formula & space group & case & method & remark & result & expt. \\
\hline
Pd$_{2}$In intermetallic & P6$_{3}$/mmc, no. 194 & - & PET-MAD-S 1.6 (machine-learned potential) & - & formation energy -0.55 eV per atom & Pd2In (Pnma): formation enthalpy = -181.2 kJ/mol (powder, 320 K, liquid-tin solution calorimetry) \\
SnGeSi$_{2}$O$_{8}$ & Cmm2, no. 35 & +3.6% uniaxial strain along [100], other dimensions held & rigid-ion Morse (force field) & - & energy relative to the unstrained cell 16.25 meV/atom; uniaxial stress, positive in tension 14.32 GPa & - \\
C15 NbCo2 & Fd-3m & -1% biaxial strain in the (001) plane & PET-MAD-S 1.6 (machine-learned potential) & - & energy relative to the unstrained cell 2.566 meV/atom; mean in-plane stress, positive in tension -3.343 GPa & - \\
NiAuAg$_{6}$In$_{4}$ intermetallic & Cm, no. 8 & - & r²SCAN & - & lattice constant a 10.18 Å; lattice constant b 9.659 Å; lattice constant c 5.123 Å; density 10.33 g/cm³; mean distance to the nearest neighbour 2.834 Å; β of the conventional cell 119.6 ° & - \\
Ge$_{5}$Si$_{3}$ & R3m, no. 160 & +0.75% uniaxial strain along [0001] & SevenNet-0 (machine-learned potential) & - & volume 22.2 Å³ per atom & - \\
GeSi$_{2}$N$_{4}$ & P2$_{1}$/m, no. 11 & +1% uniaxial strain along [001] & GGA-PBE & - & longest distance from N to its first shell of neighbours 1.865 Å; mean transverse strain -0.280 % & - \\
zinc-blende cadmium oxide & - & -1.5% biaxial strain in the (001) plane & PET-OMat-S (machine-learned potential) & - & volume 17.0 Å³ per atom & unstrained CdO (Fm-3m): volume = 12.95 Å³/atom (diffraction) \\
Mg2YNbO6 & Cc & - & r²SCAN & doubtful & hole mass (harmonic mean over directions) 3.860 m_e & - \\
Sn$_{4}$S$_{3}$Se & R$\bar{3}$m, no. 166 & at 1.5 GPa & GGA-PBE & - & lattice constant a 4.136 Å; lattice constant c 40.50 Å; density 5.397 g/cm³; mean distance to the nearest neighbour 2.914 Å; mean distance from the Sn site to its 6 nearest neighbours 2.924 Å & - \\
BaSrHf2O6 & P4/mmm & - & GGA-PBEsol & - & lattice constant a 4.125 Å; lattice constant c 8.249 Å; density 8.020 g/cm³; mean distance to the nearest neighbour 2.224 Å; shortest distance from Ba to its first shell of neighbours 2.917 Å; longest distance from Ba to its first shell of neighbours 2.956 Å & - \\
hafnium zirconium oxide (Hf$_{3}$ZrO$_{8}$) & Amm2, no. 38 & - & GGA-PBE & - & electron effective mass 0.89 electron masses & - \\
fluorite-type Al$_{2}$Cu & - & - & r²SCAN & - & density of states within about 0.2 eV of the Fermi level 0.270 states/eV per atom; mean Fermi velocity 11.90 10⁵ m/s & - \\